formula; symmetry; functional; remark; result; experiment
cesium nickel fluoride CsNi4F12; #146; r2SCAN+U; -; "largest site-resolved magnetic moment 1.65 Bohr magnetons; μ0M 0.23 T; magnetic energy difference ΔE = E_other − EFM (lowest-energy other order) 13 meV per magnetic atom"; -
potassium molybdenum oxide K5Mo11O31; #38; DFT-r2SCAN; the magnetic order is undecided; "largest site-resolved magnetic moment 0.05 Bohr magnetons; μ0M 0.01 T; absolute spin polarisation at the Fermi level 12 %"; -
Pa-U-Sn compound Pa2USn; #140; DFT-r2SCAN; -; "largest site-resolved magnetic moment 1.70 Bohr magnetons; μ0M 0.00 T; absolute spin polarisation at the Fermi level 0.0 %; magnetic energy difference ΔE = E_other − EFM (lowest-energy other order) -91 meV per magnetic atom"; -
NbMo2CoB3; Cmcm; DFT-r2SCAN; -; "largest site-resolved magnetic moment 0.58 Bohr magnetons; μ0M 0.11 T; absolute spin polarisation at the Fermi level 3 %; magnetic energy difference ΔE = E_other − EFM (lowest-energy other order) 4 meV per magnetic atom"; -
CaMn2SbN; Cmcm; DFT-r2SCAN; -; "largest site-resolved magnetic moment 3.16 Bohr magnetons; μ0M 0.00 T; magnetic energy difference ΔE = E_other − EFM (lowest-energy other order) -385.4 meV per magnetic atom"; -
CsCrH2F2; #160; r2SCAN+rVV10; the magnetic order is undecided; "largest site-resolved magnetic moment 2.18 Bohr magnetons; μ0M 0.10 T"; -
lanthanum nickel rhenium oxide LaNiReO6; #11; r2SCAN+U; -; "largest site-resolved magnetic moment 1.69 Bohr magnetons; μ0M 0.00 T; magnetic energy difference ΔE = E_other − EFM (lowest-energy other order) -4 meV per magnetic atom"; -
MnCl3; C2/c; r2SCAN+U+rVV10; the magnetic order is undecided; "largest site-resolved magnetic moment 3.87 Bohr magnetons; μ0M 0.54 T; absolute spin polarisation at the Fermi level 100 %; magnetic energy difference ΔE = E_other − EFM (lowest-energy other order) 2.4 meV per magnetic atom"; -
Cs2AgBr4; P4/mmm; r2SCAN+rVV10; -; "largest site-resolved magnetic moment 0.28 Bohr magnetons; μ0M 0.00 T; magnetic energy difference ΔE = E_other − EFM (lowest-energy other order) -31 meV per magnetic atom"; -
Mn2(CO3)(SeO3); #31; r2SCAN+U; -; "largest site-resolved magnetic moment 4.21 Bohr magnetons; μ0M 0.00 T; magnetic energy difference ΔE = E_other − EFM (lowest-energy other order) -19 meV per magnetic atom"; -
cesium potassium nickel fluoride Cs2KNiF6; #139; r2SCAN+U; the magnetic order is undecided; "largest site-resolved magnetic moment 0.91 Bohr magnetons; μ0M 0.07 T; magnetic energy difference ΔE = E_other − EFM (lowest-energy other order) 0.0 meV per magnetic atom"; -
strontium nitride Sr2N3; #1; DFT-r2SCAN; -; "largest site-resolved magnetic moment 0.28 Bohr magnetons; μ0M 0.00 T; magnetic energy difference ΔE = E_other − EFM (lowest-energy other order) -12 meV per magnetic atom"; -
cesium titanium telluride CsTi2Te3; #123; DFT-r2SCAN; the magnetic order is undecided; "largest site-resolved magnetic moment 1.24 Bohr magnetons; μ0M 0.16 T; absolute spin polarisation at the Fermi level 82 %; magnetic energy difference ΔE = E_other − EFM (lowest-energy other order) 1 meV per magnetic atom"; -
cesium niobium iodide CsNbI3; #194; r2SCAN+rVV10; -; "largest site-resolved magnetic moment 1.64 Bohr magnetons; μ0M 0.00 T; magnetic energy difference ΔE = E_other − EFM (lowest-energy other order) -174 meV per magnetic atom"; -
Sr2CuFeO3S; P4/nmm; DFT-r2SCAN; -; "largest site-resolved magnetic moment 3.61 Bohr magnetons; μ0M 0.00 T; magnetic energy difference ΔE = E_other − EFM (lowest-energy other order) -260 meV per magnetic atom"; ordered moment 3.42 μB (for Fe, 1.5 K, neutron powder diffraction)
LaFeMoO6; P3; r2SCAN+U; -; "largest site-resolved magnetic moment 3.96 Bohr magnetons; μ0M 0.00 T; magnetic energy difference ΔE = E_other − EFM (lowest-energy other order) -2 meV per magnetic atom"; -
HfTiCo4Si2; P4/mmm; DFT-r2SCAN; -; "largest site-resolved magnetic moment 1.18 Bohr magnetons; μ0M 0.47 T; absolute spin polarisation at the Fermi level 100 %; magnetic energy difference ΔE = E_other − EFM (lowest-energy other order) 69 meV per magnetic atom"; -
BaMoN2; P4/nmm; DFT-r2SCAN; -; "largest site-resolved magnetic moment 0.48 Bohr magnetons; μ0M 0.23 T; absolute spin polarisation at the Fermi level 7 %; magnetic energy difference ΔE = E_other − EFM (lowest-energy other order) 5 meV per magnetic atom"; -
iron chromium sulfide FeCrS3; #62; r2SCAN+rVV10; -; "largest site-resolved magnetic moment 3.33 Bohr magnetons; μ0M 0.00 T; magnetic energy difference ΔE = E_other − EFM (lowest-energy other order) -243 meV per magnetic atom"; -
Mn(SeO3)2; P21/c; r2SCAN+U+rVV10; -; "largest site-resolved magnetic moment 2.61 Bohr magnetons; μ0M 0.29 T; magnetic energy difference ΔE = E_other − EFM (lowest-energy other order) 3 meV per magnetic atom"; -
yttrium vanadium molybdenum oxide Y2VMoO7; #74; r2SCAN+U; -; "largest site-resolved magnetic moment 1.11 Bohr magnetons; μ0M 0.27 T; absolute spin polarisation at the Fermi level 100 %; magnetic energy difference ΔE = E_other − EFM (lowest-energy other order) 6 meV per magnetic atom"; Y2VMoO7 (Fd-3m): saturation moment per atom 0.2055 μB (polycrystal, 2 K, SQUID magnetometry)
Mn-Ni-Be compound Mn2NiBe3; #194; DFT-PBE; -; "largest site-resolved magnetic moment 2.66 Bohr magnetons; μ0M 0.00 T; absolute spin polarisation at the Fermi level 0.0 %; magnetic energy difference ΔE = E_other − EFM (lowest-energy other order) -205 meV per magnetic atom"; -
CoBrCl; #33; r2SCAN+U+rVV10; -; "largest site-resolved magnetic moment 2.56 Bohr magnetons; μ0M 0.00 T; magnetic energy difference ΔE = E_other − EFM (lowest-energy other order) -24 meV per magnetic atom"; -
SrFe(SO4)2; #12; r2SCAN+U; -; "largest site-resolved magnetic moment 3.45 Bohr magnetons; μ0M 0.00 T; magnetic energy difference ΔE = E_other − EFM (lowest-energy other order) -1 meV per magnetic atom"; -
cupric metaphosphate; #15; DFT-r2SCAN; the magnetic order is undecided; "largest site-resolved magnetic moment 0.75 Bohr magnetons; μ0M 0.00 T; magnetic energy difference ΔE = E_other − EFM (lowest-energy other order) 0.0 meV per magnetic atom"; -
LiFeSi2O6; #15; DFT-r2SCAN; -; "largest site-resolved magnetic moment 3.90 Bohr magnetons; μ0M 0.00 T; magnetic energy difference ΔE = E_other − EFM (lowest-energy other order) -11 meV per magnetic atom"; -
TmCr(BO3)2; #148; r2SCAN+U; "4f moments left out; the magnetic order is undecided"; "largest site-resolved magnetic moment 2.48 Bohr magnetons; μ0M 0.35 T; magnetic energy difference ΔE = E_other − EFM (lowest-energy other order) 0.0 meV per magnetic atom"; -
GdMg6Pt3; P-6m2; DFT-r2SCAN; the magnetic order is undecided; "largest site-resolved magnetic moment 7.05 Bohr magnetons; μ0M 0.00 T; absolute spin polarisation at the Fermi level 0.0 %; magnetic energy difference ΔE = E_other − EFM (lowest-energy other order) -1.1 meV per magnetic atom"; -
calcium titanium oxide CaTi2O4; #63; r2SCAN+U+rVV10; -; "largest site-resolved magnetic moment 0.63 Bohr magnetons; μ0M 0.00 T; magnetic energy difference ΔE = E_other − EFM (lowest-energy other order) -116 meV per magnetic atom"; -
lithium europium telluride Li2Eu2Te3; #166; DFT-PBE; -; "largest site-resolved magnetic moment 6.87 Bohr magnetons; μ0M 0.78 T; absolute spin polarisation at the Fermi level 100 %; magnetic energy difference ΔE = E_other − EFM (lowest-energy other order) 0.0 meV per magnetic atom"; -
Li-Gd-Ag compound Li5GdAg4; #12; DFT-r2SCAN; -; "largest site-resolved magnetic moment 7.17 Bohr magnetons; μ0M 0.00 T; absolute spin polarisation at the Fermi level 0.0 %; magnetic energy difference ΔE = E_other − EFM (lowest-energy other order) -18 meV per magnetic atom"; -
rubidium cobalt oxide Rb3Co2O5; #8; r2SCAN+U; -; "largest site-resolved magnetic moment 2.86 Bohr magnetons; μ0M 0.00 T; magnetic energy difference ΔE = E_other − EFM (lowest-energy other order) -124 meV per magnetic atom"; -